wurtzite AlN with B on 8.33% of the cation sites and Gd on 8.33% of the cation sites (stress-free, one quasi-random Al40B4Gd4N48 cell) was studied in r²SCAN+rVV10, where its average QTAIM atomic charge of Al equals 2.49 e, its average QTAIM atomic charge of B equals 2.20 e, its average QTAIM atomic charge of Gd equals 1.85 e and its average QTAIM atomic charge of N equals -2.42 e.
Ruddlesden-Popper Sr2TiO4 with 4 Ca for Sr in 4 formula units (lowest arrangement found, stress-free, space group P-421m, the ideal Ruddlesden-Popper cell's axes a ≤ b, single domain at 0 K and fixed strain) was studied in r²SCAN+rVV10 with PBEsol's Born charges and ε∞ (remark: this method missed its lab check), where its mean static relative permittivity equals 49.2, its zero-frequency relative permittivity along a equals 64.2, its b-axis static k value equals 64.2 and its zero-frequency relative permittivity for E ∥ c equals 19.1.
interstitial N at the coincidence interface of tetragonal WSi2(110) with Ti-terminated TiN(111) (one solute atom per 0.71 nm², matched at 4:9 surface cells, rotated by 0.2°, TiN strained by 1.2% and 0.4%) was studied in r2SCAN meta-GGA (remark: not checked against measurements; an idealized interface, with no sites tried inside the TiN; the conductor would break within itself first), where its free-surface segregation energy from an interstitial site in bulk WSi₂ (negative if bound), solute on the TiN fracture surface equals -5.90 eV.
Within r2SCAN meta-GGA, an O atom (neighbours Ga at 1.83 Å (which has 3 O), Ga at 1.84 Å (4 O), Zn at 2.05 Å (4 O); 3.64 Å from the defect) at an O vacancy (charge +1; the missing O was bonded to 1 In, 1 Ga and 2 Zn; nearest metals Zn at 2.2 Å, Ga at 2.3 Å, In at 2.5 Å, Zn at 2.7 Å and Zn at 2.9 Å) in amorphous 1:1:2 indium-gallium-zinc oxide (remark: not checked against measurements; a learned potential made the glass; this form is never the stable one in HSE06) is found to have a Fermi contact coupling A_iso of ¹⁷O of -61.0 MHz, a ¹⁷O HFC tensor principal value of least magnitude of -44.3 MHz, a ¹⁷O hyperfine principal value (intermediate in magnitude) of -44.6 MHz and a largest-magnitude ¹⁷O A-tensor principal component of -94.2 MHz.
A surface N atom (bonded to 5 Ti, and to Mo of the adsorbate; 0.1 Å below the adsorbate-free surface's top heavy atom) beside the adsorbed product of the step MoO2Cl* → MoO2* + Cl* (earlier: MoO2Cl2 dissociates at its bond to Cl) on clean TiN(100) slab (coverage 0.86 per nm²) was studied in r²SCAN ΔSCF on r²SCAN+rVV10 geometries (remark: its lab check passed, but had no case like this; the product may have lower forms), where its Fermi-referenced N 1s XPS binding energy calibrated to a single measured peak equals 397.69 eV, its XPS chemical shift of N 1s from the substrate component equals 0.47 eV, its initial-state contribution to the N 1s core-level shift relative to the substrate peak equals 0.45 eV and its final-state relaxation term in BE(N 1s) − BE(substrate N 1s) equals 0.02 eV.
Within PBEsol on HSE06 geometries, a Si dangling bond (backed by two N and one O) (charge +1; 1.4 Å into the amorphous Si4O5N2 from the interface; nearest its centre are Si at 0.0 Å, O at 1.6 Å and N at 1.7 Å) in a stack of Si4O5N2 on Si(001) (remark: atoms' shifts narrowly missed their lab check; one small model of the interface) is found to have a defect-induced initial-state ΔEB(Si 2p) for one atom at a distance of 0.0 Å from the defect center of 1.52 eV, a defect-induced initial-state ΔEB(O 1s) for one atom at a distance of 1.6 Å from the defect center of 1.03 eV, a defect-induced initial-state ΔEB(N 1s) for one atom at a distance of 1.7 Å from the defect center of 0.93 eV, a defect-induced initial-state ΔEB(N 1s) for one atom at a distance of 1.8 Å from the defect center of 0.74 eV, a defect-induced initial-state ΔEB(N 1s) for one atom at a distance of 1.9 Å from the defect center of 1.92 eV and a defect-induced ΔEB(Si 2p) (initial state, averaged over 2 atoms 2.5 Å from the defect center) of 1.08 eV.
Within ωB97X-D3(BJ), the gas-phase reaction Si(OCH3)3(CH2CH2CH3) + cyclo[OSiH2OSiH2OSiH2OSiH2] → Si(OCH3)2(CH2CH2CH3)(OSiH2OSiH2OSiH2OSiH2OCH3) (second reactant: a molecular model of a siloxane ring of four Si; surface modeled: silica) is found to have a length of the first reactant's silicon–oxygen bond undergoing reaction of 1.64 angstrom, a MBO of the reacting Si–O bond in reactant 1 of 1.21, a Si Hirshfeld charge (first reactant) of 0.51 e, a length of the silicon–oxygen bond that reacts in the second reactant of 1.63 angstrom, a MBO of the reacting Si–O bond in reactant 2 of 1.12 and a q(Si) (Hirshfeld, reacting atom of reactant 2) of 0.5 e.
Within r2SCAN meta-GGA, SrAg5 in P6/mmm is found to have a lattice parameter along the a axis of 5.702 angstrom and a unit cell dimension c of 4.609 angstrom. In the lab, SrAg5 (P6/mmm) shows a = 5.675, c = 4.619 Å (diffraction).
The reaction RuCpEt(CO)2 → Ru(C5H5)(CO)2* + Et* (RuCpEt(CO)2 = dicarbonyl(cyclopentadienyl)(ethyl)ruthenium) on bare C54 TiSi₂(001) surface (1.57 nm² cell) was studied in RPBE//r²SCAN+rVV10 (remark: r2SCAN+rVV10 missed its lab check on barriers; a higher saddle may lie on the way; the slab has a lower form), where its TS energy relative to separated reactants equals 0.73 eV.
the reaction CH3CO* → CH2CO* + H* on Ni(111) was studied in rev-vdW-DF2 (remark: this method missed its lab check), where its activation energy (Ea) relative to the adsorbed reactant state equals 0.78 eV.
Within DFT (PBEsol), CaPdPb in Pnma (r2SCAN structure, axes b < a < c) is found to have a ρ₀λ product along a (constant mean free path approximation) of 22.7 ×10⁻¹⁶ Ω m², a b-axis ρ₀λ figure of merit in the constant-mean-free-path approximation of 19.2 ×10⁻¹⁶ Ω m², a product of bulk resistivity and electron mean free path for current along c, with constant mean free path of 17.0 ×10⁻¹⁶ Ω m² and a resistivity-mean free path product ρλ in the constant-λ approximation (from the orientationally averaged conductivity) of 19.3 ×10⁻¹⁶ Ω m².
scission of surface-bound RuH(PF₂) into surface-bound RuH and PF₂ on Ru(0001) was studied in optB88-vdW//rev-vdW-DF2 (remark: this method puts whole depositions too far uphill), where its ΔE_rxn (species adsorbed separately) equals 0.14 eV.
An O atom (bonded to 2 In and 1 Ga; to 2 In, 1 Ga and 1 Zn without the defect; 2.96 Å from the defect) at interstitial H (charge -1; as H on metal; nearest metals Zn at 1.5 Å, Ga at 2.5 Å, Ga at 2.7 Å, In at 2.9 Å and Ga at 3.0 Å) in amorphous InGaZnO4 (cooled at 3 K/ps) was studied in HSE06 on r²SCAN geometries (remark: such values missed their lab check; a learned potential made the glass; usually not the lowest form at this charge; includes a lasting rearrangement of the glass), where its ¹⁷O quadrupolar coupling constant C_Q equals 5.01 MHz.
a Si vacancy with added 3 H near the interface of HfO2/SiO2 on Si0.75Ge0.25(001) strained to Si (3.1 Å into the Si0.75Ge0.25 from interface 1, the upper (001) face of Si0.75Ge0.25 against SiO2) was studied in r2SCAN meta-GGA (remark: one site in one model; this method missed its lab check), where its length of the Si-H bond, charge 0 equals 1.488 angstrom, its harmonic Si-H stretch wavenumber, charge state 0 equals 2168 cm-1, its anharmonic Si–H stretching frequency, charge state 0 equals 2085 cm-1, its harmonic ν(Si-D) at q = 0 equals 1560 cm-1 and its anharmonic stretch wavenumber of the Si-D bond, charge 0 equals 1517 cm-1.
Within PBE0-D3(BJ)//ωB97X-D3(BJ), the gas-phase electron-impact dissociative ionization e + GaCl₃(AsH₃) → GaCl₂(AsH₃)⁺ + Cl + 2e (remark: not checked against measurements) is found to have a 0 K thermochemical threshold energy of 11.02 eV.
Within r²SCAN+rVV10, a gain peak (mostly the Si-H stretch of SiH bonded to Ge and two Si) in the infrared difference spectrum (after less before, reacting groups only, field normal to the surface, 20 cm-1 line width) of the step Si2H6(g) → Si2H5* + H* (at the two atoms of one dimer (bare Si and bare Ge)) on bare Si(001)-2×1 (2.4 nm² cell) (remark: the product may have lower forms) is found to have a band position (harmonic approximation) of 2156 cm-1.
Sc_W defect in a free-standing 2H-WS₂ monolayer was studied in rev-vdW-DF2 (remark: a lower bound, as the guest's own compounds aren't counted; not checked against measurements), where its zero-charge defect formation energy, tungsten-rich growth conditions, bulk hcp Sc as reference phase equals 0.19 eV and its zero-charge defect formation energy, sulfur-rich growth conditions, bulk hcp Sc as reference phase equals -2.30 eV.
the gas-phase reaction BH3(NMe3) → BH3 + NMe3 was studied in CCSD(T)//PBE0-D3(BJ), where its bond dissociation enthalpy at 298 K equals 156.0 kJ mol⁻¹.
SiHCl* dissociation to SiCl* + H* on Si-terminated RhSi(011), a MnP-type structure indexed with b < a < c was studied in RPBE//rev-vdW-DF2, where its activation energy (Ea) relative to the adsorbed reactant state equals 0.35 eV.
the gas-phase dissociative ionization e⁻ + AsH(NHMe)2 → AsH(NHMe) + NHMe⁺ (rearranged) + 2 e⁻ was studied in r²SCAN-D4//ωB97X-D3(BJ) (remark: not checked against measurements), where its 0 K thermochemical threshold energy equals 8.53 eV.
Within transition-state theory on r²SCAN+rVV10, the reaction [C2H3O2]* + Ru(tmm)(CO)3 → [C2H3O2]Ru(tmm)(CO)2* + CO (Ru(tmm)(CO)3 = tricarbonyl(trimethylenemethane)ruthenium) at a full inhibitor layer of acetic acid (bound by AcOH + OH* → C2H3O2* + H2O; 3.9 per nm²) on amorphous Ta₂O₅ with 4.7×10¹⁴ OH/cm² (1.27 nm² cell, gas at 10 Pa) (remark: not checked against measurements; from a constrained structure, not a true saddle; one patch of a glass that a learned potential made; the slab has a lower form; with estimated vibrations) is found to have a log10 of the frequency factor for reaction of the adsorbed molecule in s⁻¹ at 250 °C of 13.2 and a log10 of the rate constant from the adsorbed state in s⁻¹ at 250 °C of -6.0.
Within LAK with a full core hole on r²SCAN geometries, an O atom (neighbours Ga at 1.84 Å (which has 5 O), In at 2.06 Å (6 O), In at 2.17 Å (6 O)) in amorphous 4:1:1 indium-gallium-zinc oxide (defect-free, quenched sample 2, 1 eV broadening, energy scale calibrated to ZnO's measured peak) (remark: not checked against measurements; a learned potential made the glass) is found to have a peak absorption cross section at the oxygen K edge (1st peak out of 3) of 0.84 Mb, an O K-edge XAS intensity at the top of peak 2 of 3 (as a cross section) of 0.83 Mb and a maximum cross-section of the 3rd of 3 peaks in the O K-edge absorption spectrum of 0.34 Mb.
Within rev-vdW-DF2//r²SCAN+rVV10, the etch step XeF2(g) → F (on 2 Mo) + XeF (on 2 Mo) (XeF2 breaking its Xe-F bond) on bare Mo(110) (1.12 nm² cell) (remark: not checked against measurements) is found to have a reaction energy referenced to the separated reactants of -3.49 eV.
An F atom (in C2F3O; bonded to C; one of 3 alike) of reacted CF3COOH (split into OH (on Co and Si) and C2F3O (on Co and Si)) on (111)-oriented CoSi₂ with a bare surface ending in the atomic planes Si, Co, Si (coverage 0.91 per nm²) was studied in PBEsol ΔSCF on r²SCAN+rVV10 geometries (remark: not checked against measurements; other products may be lower), where its F 1s XPS chemical shift referenced to F bonded to C in the free CF₃COOH molecule after addition of the adsorbate-free surface's work function equals -2.19 eV.
Within TASK on r²SCAN geometries, monoclinic Ga₂O₃ (β phase, C2/m) with a substitutional Ta density of 6.3×10²⁰/cm³ (1.67% of the Ga lattice sites) (periodic array of neutral dopants, site beside 6 O, at the undoped r2SCAN lattice, no spin-orbit coupling) (remark: the same calculation in HSE06 missed its lab check) is found to have an a-axis optical effective mass of the pure host with the Fermi level rigidly shifted to give the same electron density of 0.421 m0, a b-axis optical effective mass of the pure host with the Fermi level rigidly shifted to give the same electron density of 0.403 m0 and an electron optical effective mass perpendicular to both a and b from the rigid bands of the pristine host at equal carrier density of 0.396 m0.
Si₃H₈* → SiH₃SiH₂SiH₂* + H* on Si-terminated TiSi(210) (b < c < a) was studied in harmonic transition-state theory on rev-vdW-DF2 (remark: this method missed its lab check on barriers; an adsorbate has partly split; it probably has a faster way to split), where its lg(k_fwd/s⁻¹) at 200 °C equals 12.0, its lg(k_fwd/s⁻¹) at 300 °C equals 12.1, its lg(k_fwd/s⁻¹) at 400 °C equals 12.2 and its log₁₀(k_−1/s⁻¹), reverse step, per site with θ = 1 for each reacting adsorbate, T = 300 °C equals 9.3.
Within ωB97M-V//PBE0-D3(BJ), the gas-phase reaction Se(OtBu)2 → Se(OtBu) + OtBu (remark: not checked against measurements) is found to have a bond dissociation enthalpy at 298 K of 242.9 kJ mol⁻¹, a free energy change ΔG for the reaction at 298 K, 1 bar of 183 kJ mol⁻¹, a free energy change ΔG for the reaction at 500 K, 1 bar of 141 kJ mol⁻¹ and a free energy change ΔG for the reaction at 700 K, 1 bar of 98 kJ mol⁻¹.
Within r²SCAN+rVV10, a cluster of 3 Al atoms on the clean β-Si₃N₄(0001) surface (lowest form found, unreacted with the surface) (remark: this method missed its lab check; the surface is metastable, as it has a lower form) is found to have an E_form per atom (vs. bulk metal) of -0.99 eV and an Eb = (E_slab + n E_atom − E_cluster/slab)/n of 4.72 eV.
Within harmonic transition-state theory on RPBE//rev-vdW-DF2, the W(110) surface reaction H* + AlF* → HF* + Al* is found to have a log10 of the forward rate coefficient in s⁻¹ per surface site at 200 °C, for unit coverages of the reactants of -13.2, a log10 of the forward rate coefficient in s⁻¹ per surface site at 300 °C, for unit coverages of the reactants of -8.4, a log10 of the forward rate coefficient in s⁻¹ per surface site at 400 °C, for unit coverages of the reactants of -4.9 and a log₁₀(k_−1/s⁻¹), reverse step, per site with θ = 1 for each reacting adsorbate, T = 300 °C of 13.1.
Within rev-vdW-DF2 on r²SCAN+rVV10 geometries, one Ar atom in borosilicate glass with a 4:15 molar ratio of boron to silicon (model composition Si₃₀B₈O₇₂) (at one cell's bottleneck, in a ring of 6 Si, 2 B and 8 O atoms, centred 2.02 Å from the nearest atom of the undisturbed glass, closest contact Ar to O 2.57 Å) (remark: not checked against measurements; the glass is a bond-switching model) is found to have a gas permeation barrier, taken as the maximum insertion energy along the easiest path through the glass with respect to the free gas of 1.34 eV and a diffusion barrier (highest point on the lowest-barrier path through the glass, relative to the lowest-energy site) of 1.61 eV.
Ca and Si co-doped wurtzite AlN (8.33% and 8.33% of cation sites, respectively) ((0001) film at -1% biaxial strain, one quasi-random Al40Ca4Si4N48 cell) was studied in r²SCAN+rVV10 (remark: this method missed its lab check), where its in-plane optical dielectric constant (perpendicular to c) equals 4.33 and its electronic dielectric constant along [0001] equals 4.53.
The reaction BuSH → SBu* + H* (by S-H scission; BuSH = butanethiol) on amorphous TiO2 with 4.1 OH per nm² (1.46 nm² cell) was studied in optB88-vdW//r²SCAN+rVV10 (remark: r2SCAN+rVV10 missed its lab check on barriers; one patch of a glass that a learned potential made), where its ETS − EIS, with the adsorbed state as initial state (IS) equals 0.42 eV and its TS energy relative to separated reactants equals -0.80 eV.